Calculated properties

When ordered CoGe0.25Si0.75 in P21, monoclinic (under an applied pressure of 5 GPa) is calculated with DFT (PBE), the lattice constant a is 6.271 Å, the b-axis lattice constant is 4.448 Å, the unit-cell parameter c is 6.307 Å, the volumetric mass density is 7.411 g cm⁻³, the average nearest-neighbor distance ⟨dNN⟩ is 2.318 Å and the shortest Co–X distance (X in the first shell) is 2.299 Å. When ordered Mg0.5Zn0.5O in P3m1, trigonal (-1% strain applied along the [0001] axis) is calculated with DFT (PBEsol), the lattice constant a is 3.275 Å, the unit-cell parameter c is 15.26 Å, the volumetric mass density is 4.274 g cm⁻³, the average nearest-neighbor distance ⟨dNN⟩ is 1.972 Å, the shortest Mg–X distance (X in the first shell) is 1.961 Å and the d_max from Mg to its first coordination shell is 1.987 Å. As measured, FeO (Fm-3m) has a = 4.28 Å (face-centered cubic) and a density of 5.75 g/cm³. When wüstite (FeO) is calculated with DFT-LDA, the lattice constant a is 4.176 Å, the volumetric mass density is 6.552 g cm⁻³, the average nearest-neighbor distance ⟨dNN⟩ is 2.088 Å, the shortest O–X distance (X in the first shell) is 2.088 Å and the d_max from O to its first coordination shell is 2.088 Å. When LiYO2 (P21/c) is measured, a = 6.116, b = 6.189, c = 6.197 Å (structure determination, on the paper's own axes). When LiYO2 (phase not stated) is measured, the density is 4.12 g/cm³. When monoclinic LiYO2 is calculated with DFT (PBE), the lattice constant a is 6.249 Å, the b-axis lattice constant is 6.130 Å, the unit-cell parameter c is 6.347 Å, the volumetric mass density is 4.028 g cm⁻³, the average nearest-neighbor distance ⟨dNN⟩ is 1.996 Å and the conventional unit-cell parameter β is 119.9 deg. In experiments on TiSi (Pnma), a = 6.55, b = 3.64, c = 4.99 Å (published cell of synthetic TiSi, on the paper's own axes). In experiments on unstrained TiSi (orthorhombic, Pnma), the density is 4.34 g/cm³ (printed as specific gravity). We ran DFT (PBE) on FeB-type TiSi (+3% strain applied along the [010] axis) and found that its lattice constant a is 6.449 Å, its b-axis lattice constant is 3.758 Å, its unit-cell parameter c is 4.992 Å, its volumetric mass density is 4.171 g cm⁻³, its average nearest-neighbor distance ⟨dNN⟩ is 2.506 Å and its shortest Ti–X distance (X in the first shell) is 2.571 Å. When Ti2NbN3 in P-3m1 is calculated with DFT (PBE), the lattice constant a is 3.033 Å, the unit-cell parameter c is 7.523 Å, the volumetric mass density is 6.391 g cm⁻³, the average nearest-neighbor distance ⟨dNN⟩ is 2.136 Å, the shortest Ti–X distance (X in the first shell) is 2.118 Å and the d_max from Ti to its first coordination shell is 2.138 Å. We ran DFT (PBE) on BiIn3O6 (bismuth indium oxide) in R3, rhombohedral (+1% strain applied along the [11-20] axis) and found that its lattice constant a is 5.712 Å, its unit-cell parameter c is 14.94 Å, its volumetric mass density is 7.611 g cm⁻³, its average nearest-neighbor distance ⟨dNN⟩ is 2.188 Å, its shortest In–X distance (X in the first shell) is 2.148 Å and its d_max from In to its first coordination shell is 2.318 Å. We ran PBE+U on Hg2CrOF5 in P31 and found that its lattice constant a is 5.731 Å and its unit-cell parameter c is 14.35 Å. Measurements on Pd2Ge (Fe2P type, P-62m) find a density of 10.69 g/cm³ (X-ray density). We ran DFT (PBEsol) on Pd2Ge (palladium germanide) in P63/mmc, hexagonal and found that its lattice constant a is 4.268 Å, its unit-cell parameter c is 5.555 Å, its volumetric mass density is 10.82 g cm⁻³ and its average nearest-neighbor distance ⟨dNN⟩ is 2.569 Å. When ordered PtGe0.25Si0.75 in Pm, monoclinic (+2.4% strain applied along the [100] axis) is calculated with DFT (PBEsol), the lattice constant a is 5.765 Å, the b-axis lattice constant is 3.579 Å, the unit-cell parameter c is 5.947 Å, the volumetric mass density is 12.69 g cm⁻³, the average nearest-neighbor distance ⟨dNN⟩ is 2.440 Å and the shortest Ge–X distance (X in the first shell) is 2.510 Å. We ran r2SCAN+rVV10 on ordered GeS0.25Se0.5Te0.25 in Pm, monoclinic (67% unlike-species pairs, Pm ordering) and found that its lattice constant a is 4.569 Å, its b-axis lattice constant is 3.850 Å, its unit-cell parameter c is 11.02 Å, its volumetric mass density is 5.212 g cm⁻³ and its average nearest-neighbor distance ⟨dNN⟩ is 2.527 Å. We ran DFT (r2SCAN) on double perovskite Cs2AgInF6 in Fm-3m and found that its lattice constant a is 9.057 Å, its volumetric mass density is 5.387 g cm⁻³, its average nearest-neighbor distance ⟨dNN⟩ is 2.349 Å, its shortest Ag–X distance (X in the first shell) is 2.437 Å and its d_max from Ag to its first coordination shell is 2.437 Å. Measurements on CuSbS2 (Pnma) find a = 6.021, b = 3.802, c = 14.501 Å (orthorhombic chalcostibite, powder XRD, on the paper's own axes) and a density of 4.95 g/cm³ (chalcostibite). We ran DFT (PBE) on chalcostibite CuSbS2 and found that its lattice constant a is 6.134 Å, its b-axis lattice constant is 3.834 Å, its unit-cell parameter c is 14.48 Å, its volumetric mass density is 4.863 g cm⁻³, its average nearest-neighbor distance ⟨dNN⟩ is 2.353 Å and its shortest S–X distance (X in the first shell) is 2.298 Å. When a two-dimensional crystal of Ge2CrMoTe6 is calculated with DFT (PBE), the lattice constant a is 6.961 Å, the average nearest-neighbor distance ⟨dNN⟩ is 2.622 Å and the z_max − z_min of the atomic positions is 3.480 Å. We ran r2SCAN+D3(BJ) on HfSnS2Se2 in P3m1, trigonal (-1.5% strain applied along the [11-20] axis) and found that its lattice constant a is 3.711 Å, its unit-cell parameter c is 12.29 Å, its volumetric mass density is 5.937 g cm⁻³, its average nearest-neighbor distance ⟨dNN⟩ is 2.593 Å, its shortest Hf–X distance (X in the first shell) is 2.540 Å and its d_max from Hf to its first coordination shell is 2.677 Å. We ran DFT (PBEsol) on ordered Sc0.5In0.5N in R-3m, rhombohedral (-0.8% strain applied along the [0001] axis) and found that its lattice constant a is 3.257 Å, its unit-cell parameter c is 15.44 Å, its volumetric mass density is 6.592 g cm⁻³, its average nearest-neighbor distance ⟨dNN⟩ is 2.261 Å, its shortest Sc–X distance (X in the first shell) is 2.242 Å and its d_max from Sc to its first coordination shell is 2.242 Å.